RbNa2BO3 (Pmmn): theory against experiment

Volume
- calculated, MACE-MPA-0 (machine-learned potential): 14.28 Å³/atom
- calculated, r2SCAN+rVV10: 14.68 Å³/atom
- calculated, GGA-PBE: 14.3 Å³/atom
- calculated, r²SCAN: 13.61 Å³/atom
- calculated, the RPA on the volume (on PBEsol's orbitals): 13.7 Å³/atom
- expt.: 13.81 Å³/atom (diffraction)